DFT results

## N₈PbSi₅ [I4̄], lattice parameters set to GeSi₅N₈ values
GFN1-xTB (tight binding) results
computed band gap: 3.12 eV

## gallium phosphide [R3̄m], -1% equibiaxial strain in (112̄0)
HSE06 hybrid DFT results
computed band gap: 1.44 eV
observed: unstrained GaP (zincblende, F-43m): band gap = 2.25 eV (300 K)

## TaTe₈V [P422], ε_biax = +3.6% in the (110) plane, all other strains zero
DFT (PBE) results
computed band gap: 0.00 eV

## Mg2Pb [Fm-3m], at 2 GPa
GW (G₀W₀@PBE) results
computed band gap: 0.20 eV

## Ge₂NbTa₂V [P3m1]
DFT (PBE) results
computed band gap: 0.00 eV

## S₈Sn₃Zr [R3̄m]
PBE0@PBE results
computed band gap: 2.18 eV

## AsCaHgI [Pmm2]
HSE06@PBE results
computed band gap: 1.81 eV

## ordered Mg₀.₂₅Zn₀.₇₅O [Amm2], uniaxially strained by -1.6% along [010]
r2SCAN meta-GGA results
computed band gap: 1.68 eV
observed: Mg0.25Zn0.75O (alloy, P63mc): band gap = 3.83 eV (film, optical absorption)

## Al₂GaInO₆ [R3], ε_biax = -3.6% in the (0001) plane, all other strains zero
GW (G₀W₀@PBE) results
computed band gap: 5.62 eV

## CSi₇ [P4̄3m], uniaxially strained by +2% along [001]
LAK results
computed band gap: 0.00 eV

## K₂O₆SbTa [Fm3̄m]
r2SCAN meta-GGA results
computed band gap: 3.36 eV

## AlBi₂O₆Sc [Imm2]
HSE06 hybrid DFT results
computed band gap: 2.66 eV

## MnZn₄ [Im3̄m]
r2SCAN meta-GGA results
remark: not the ground state
computed band gap: 0.00 eV

## SnSi3 [P-4m2]
GW (G₀W₀@PBE) results
computed band gap: 0.64 eV

## α-germanium monosulfide
DFT (PBEsol) results
computed band gap: 0.99 eV
observed: band gap = 1.65 eV

## CoLi₂O₄Rh [C2/m], -0.5% equibiaxial strain in (100)
SCAN results
computed band gap: 1.74 eV